Ir by LDA → elastic constant C44 293.7 GPa; vs measured: C44 256 GPa (single crystal, 300 K)
linzhiite (FeSi2) by PET-OMat-S (machine-learned potential) → elastic constant C44 93.01 GPa, Poisson's ratio (Hill average) 0.234, longitudinal speed of sound in a polycrystal 8.076 km/s, transverse speed of sound in a polycrystal 4.762 km/s, elastic Debye temperature 676.5 K; vs measured: FeSi2 (β, Cmce): Debye temperature 640 K
hexagonal WSe3 (space group P6/mmm) by PET-MAD-S 1.6 (machine-learned potential) → elastic constant C44 6.49 GPa, Poisson's ratio (Hill average) 0.340, longitudinal speed of sound in a polycrystal 4.315 km/s, transverse speed of sound in a polycrystal 2.122 km/s, elastic Debye temperature 225.4 K
tetragonal HfGeO4 (space group I-4m2) by CHGNet 0.3.0 (machine-learned potential) → elastic constant C44 14.44 GPa, Poisson's ratio (Hill average) 0.422, longitudinal speed of sound in a polycrystal 5.707 km/s, transverse speed of sound in a polycrystal 2.101 km/s, elastic Debye temperature 305.0 K
CuAu-ordered GaSb0.5As0.5 by PBE → elastic constant C44 40.60 GPa, Poisson's ratio (Hill average) 0.238, Vickers hardness (empirical estimate) 4.918 GPa, longitudinal speed of sound in a polycrystal 4.267 km/s, transverse speed of sound in a polycrystal 2.502 km/s, elastic Debye temperature 275.9 K
tetragonal Ti2CsP2 (space group I4/mmm) by MACE-MPA-0 (machine-learned potential) → elastic constant C44 15.69 GPa, Poisson's ratio (Hill average) 0.274, longitudinal speed of sound in a polycrystal 3.865 km/s, transverse speed of sound in a polycrystal 2.155 km/s, elastic Debye temperature 241.3 K
α-GeTe by PET-OMAD-S (machine-learned potential) → elastic constant C44 41.28 GPa, Poisson's ratio (Hill average) 0.221, longitudinal speed of sound in a polycrystal 3.471 km/s, transverse speed of sound in a polycrystal 2.079 km/s, elastic Debye temperature 230.8 K; vs measured: Poisson's ratio 0.27 (resonant ultrasound spectroscopy at room temperature), longitudinal speed of sound 3.3 km/s (polycrystal, resonant ultrasound spectroscopy), transverse speed of sound 1.8 km/s (polycrystal, resonant ultrasound spectroscopy), Debye temperature 166 K (calorimetric, from liquid-helium-range heat capacity)
trigonal AlWN2 (space group P3m1) by MACE-MPA-0 (machine-learned potential) → elastic constant C44 71.83 GPa, Poisson's ratio (Hill average) 0.355, longitudinal speed of sound in a polycrystal 6.063 km/s, transverse speed of sound in a polycrystal 2.874 km/s, elastic Debye temperature 431.0 K
rhombohedral TiMg2GeO6 (space group R3) by PET-OMat-S (machine-learned potential) → elastic constant C44 71.51 GPa, Poisson's ratio (Hill average) 0.283, longitudinal speed of sound in a polycrystal 7.971 km/s, transverse speed of sound in a polycrystal 4.385 km/s, elastic Debye temperature 668.0 K
fct PtFe by EAM (force field) → elastic constant C44 87.69 GPa
tetragonal PbMgS2 (space group P4/mmm) by PBEsol → elastic constant C44 25.45 GPa, Poisson's ratio (Hill average) 0.258, longitudinal speed of sound in a polycrystal 4.553 km/s, transverse speed of sound in a polycrystal 2.599 km/s, elastic Debye temperature 306.1 K
BaCaF2Br2 (space group R3m) by SevenNet-l3i5 (machine-learned potential) → elastic constant C44 8.80 GPa
tetragonal Co4LuP2 (space group P4_2/mnm) by SevenNet-l3i5 (machine-learned potential) → elastic constant C44 88.39 GPa, Poisson's ratio (Hill average) 0.338, longitudinal speed of sound in a polycrystal 5.620 km/s, transverse speed of sound in a polycrystal 2.779 km/s, elastic Debye temperature 401.5 K
tetragonal TaAs (space group I4_1md) by MACE-MPA-0 (machine-learned potential) → elastic constant C44 137.7 GPa
hexagonal InZr2B (space group P6_3/mmc) by MACE-MPA-0 (machine-learned potential) → elastic constant C44 54.59 GPa, Poisson's ratio (Hill average) 0.299, longitudinal speed of sound in a polycrystal 4.845 km/s, transverse speed of sound in a polycrystal 2.595 km/s, elastic Debye temperature 321.7 K
rhombohedral SnPbNCl (space group R3m) by PET-MAD-S 1.6 (machine-learned potential) → elastic constant C44 14.23 GPa, Poisson's ratio (Hill average) 0.320, longitudinal speed of sound in a polycrystal 2.725 km/s, transverse speed of sound in a polycrystal 1.403 km/s, elastic Debye temperature 165.6 K
rhombohedral CdTl2Se2O6 (space group R-3m) by MACE-MPA-0 (machine-learned potential) → elastic constant C44 7.46 GPa, Poisson's ratio (Hill average) 0.375, longitudinal speed of sound in a polycrystal 3.191 km/s, transverse speed of sound in a polycrystal 1.429 km/s, elastic Debye temperature 183.4 K
In2GaAs3 (space group I-4m2) by revPBE+D3 → elastic constant C44 37.41 GPa, Poisson's ratio (Hill average) 0.289, Vickers hardness (empirical estimate) 4.230 GPa, longitudinal speed of sound in a polycrystal 4.230 km/s, transverse speed of sound in a polycrystal 2.303 km/s, elastic Debye temperature 253.5 K
trigonal Al2GaYN4 (space group P3m1) by PET-OMat-S (machine-learned potential) → elastic constant C44 8.91 GPa
HgCdSeTe (space group R3m) by SevenNet-l3i5+D3(BJ) (machine-learned potential) → elastic constant C44 8.46 GPa, Poisson's ratio (Hill average) 0.387, longitudinal speed of sound in a polycrystal 2.845 km/s, transverse speed of sound in a polycrystal 1.221 km/s, elastic Debye temperature 129.4 K
trigonal SnC5Si2 (space group P3m1) by PET-OMat-S (machine-learned potential) → elastic constant C44 82.78 GPa
Al2NP (space group P-4m2) by PBE → elastic constant C44 86.97 GPa
trigonal Co3Ag2Ru (space group P3m1) by MACE-MPA-0 (machine-learned potential) → elastic constant C44 37.16 GPa, Poisson's ratio (Hill average) 0.332, longitudinal speed of sound in a polycrystal 4.851 km/s, transverse speed of sound in a polycrystal 2.431 km/s, elastic Debye temperature 338.3 K
hexagonal Co3Zr3Ge2Si (space group P-6) by SevenNet-l3i5 (machine-learned potential) → elastic constant C44 78.79 GPa, Poisson's ratio (Hill average) 0.340, longitudinal speed of sound in a polycrystal 5.616 km/s, transverse speed of sound in a polycrystal 2.768 km/s, elastic Debye temperature 372.6 K